Simulation summary

| compound | space group | system | method | atomic volume [Å^3/atom] | experiment |
|---|---|---|---|---|---|
| WTiTa2C2N2 | P3m1 | 2 + 2 superlattice | PET-OMat-S (machine-learned potential) | 10.9 | - |
| PdPtTe2Se2 | P2 | 2 + 2 superlattice | PBE+D3(BJ) | 21.9 | - |
| bcc Ta | - | - | SCAN | 17.6 | volume = 18.01 Å³/atom (diffraction) |
| gallium scandium aluminum arsenide Ga2ScAlAs4 | Pc | 2 + 2 superlattice | DFT-PBE | 25.2 | - |
| LaHO2 | P2_1/m | - | DFT-r2SCAN | 13.4 | - |
| zirconium tantalum titanium silicide Zr2TaTiSi4 | Pm | 1 + 1 superlattice | DFT-PBE | 16.4 | - |
| BiPd2Co2SbAs2 | Pmm2 | 1 + 1 superlattice | DFT-PBEsol | 17.1 | - |
| Sn2SSe | Pmn2_1 | - | rVV10 | 27.5 | - |
| SnPbSSe | Pm | 2 + 2 superlattice | rVV10 | 28.3 | - |
| AlGaPAs | Pmm2 | 3 + 3 superlattice | PET-OMat-S (machine-learned potential) | 22.2 | - |
| intermetallic ZrTaMo | Cmme | 2 + 2 superlattice | DFT-PBE | 18.8 | - |
| Zn4SeSTe2 | P3m1 | 1 + 1 superlattice | Stillinger-Weber (force field) | 24.9 | - |